Task: estimate the MS2 result for theta-Fe4Al13 in C2/m, No. 12.
Answer: enthalpy of formation -0.25 eV per atom

In the lab, NbF5 (C2/m) shows a volume of 14.72 Å³/atom (diffraction).
Q: What does PBE+D3 give for NbF5 in C2/m?
A: The atomic volume is 15.4 Å³/atom.

Task: estimate the HSE result for L21 Pd2MnSn.
Answer: enthalpy of formation -0.72 eV per atom

Q: What does r²SCAN give for NaCeP2Se6 in P21/c, No. 14?
A: The enthalpy of formation is -0.93 eV per atom.

Experimentally, PtS (P42/mmc) has a volume of 18.36 Å³/atom (diffraction).
Task: estimate the PBE+D3 result for PtS in P42/mmc, No. 131.
Answer: atomic volume 18.4 Å³/atom

Q: What does GGA-PBE give for L12 Ni3Si?
A: The atomic volume is 10.8 Å³/atom.

Q: What does revPBE+D3 give for alpha-Ca?
A: The total magnetic moment per atom is 0.00 μB per atom.

Task: estimate the r2SCAN+D3 result for Hf5Sn3 in P63/mcm, No. 193.
Answer: enthalpy of formation -0.47 eV per atom

Task: estimate the r²SCAN result for LuCo3 in R-3m, No. 166.
Answer: binding energy per atom relative to free atoms 4.79 eV per atom

As measured, ThS2 (Pnma) has a = 7.263, b = 4.267, c = 8.617 Å (diffraction, on the paper's own axes).
Task: estimate the revPBE result for PbCl2-type ThS2 in Pnma, No. 62.
Answer: lattice parameter a 7.311 Å, cell parameter along the b axis 4.337 Å and cell length c 8.691 Å

Measurements on Sn2Ta2O7 (Fd-3m) find a = 10.475 Å (pyrochlore, powder).
Q: What does r2SCAN+rVV10 give for Sn2Ta2O7 in Fd-3m?
A: The lattice parameter a is 10.600 Å.

When CaSi2B2O8 (Pnma) is measured, the static permittivity is 6.74 (by parallel-plate capacitance, on a single crystal).
Q: What does HSE06+D3 give for danburite (CaSi2B2O8)?
A: The εs is 6.7.